DFT results

With MACE-MPA-0 (machine-learned potential), we obtain for CuVOTe in #129 (+1% biaxial (001) strain at constant perpendicular cell length) a total energy per atom referenced to zero strain of 1.453 meV per atom and a mean biaxial stress (tension positive) of 1.344 GPa. With PBEsol, we obtain for GeBiSbSe4 in #119 (pressure: 6 GPa) a relative volume variation of -8.430 %. With PBE, we obtain for GaB2AsSb2 in Imm2 a directionally averaged hole effective mass (harmonic mean) of 0.166 mₑ. Calculations on AlYO3 in P3m1 (+2% biaxial strain in the (0001) plane, other dimensions held) with PBEsol (remark: without LO-TO splitting) yield a maximum zone-center phonon frequency (no LO-TO splitting) of 732 cm-1. With HSE06, we obtain for BaSr2Ti3O9 in #164 a theoretical minimum direct energy gap of 3.480 eV. With PET-OMat-S (machine-learned potential), we obtain for manganese sulfide in #194 (constrained to the MnSe lattice) a bulk modulus B of 24 GPa. Measurements on unstrained MnS (Fm-3m) find a bulk modulus of 72 GPa. Calculations on SnSiO4 in #113 with LDA yield a formation energy of -2.45 eV atom⁻¹. With r2SCAN, we obtain for ellisite (Tl3AsS3) in R3m a formation energy of -0.40 eV atom⁻¹. With Tersoff (force field), we obtain for GeSi9 in #119 (under uniaxial strain of -1.6% in the [100] direction) a volume of 20.1 Å3/atom. Calculations on Ca2TiSiO6 in P4/mmm (P4/mmm order with 33% unlike pairs) with PBE yield a volume of 10.6 Å3/atom. Measurements on Ca2TiSiO6 (Fm-3m) find a volume of 10.17 Å³/atom (diffraction). Calculations on TiO2 in P6222 with r2SCAN yield a lowest zone-centre optic mode frequency (negative when imaginary) of -34.56 cm-1 and a one-third of the trace of the high-frequency dielectric tensor of 3.391. Experiment gives TiO2 (rutile, P42/mnm) an electronic permittivity of 7.37 (weighted mean over directions). With LDA, we obtain for MgPb3O4 in I4mm (+0.75% biaxial strain in the (001) plane) (remark: doubtful) a directionally averaged hole effective mass (harmonic mean) of 2.437 mₑ.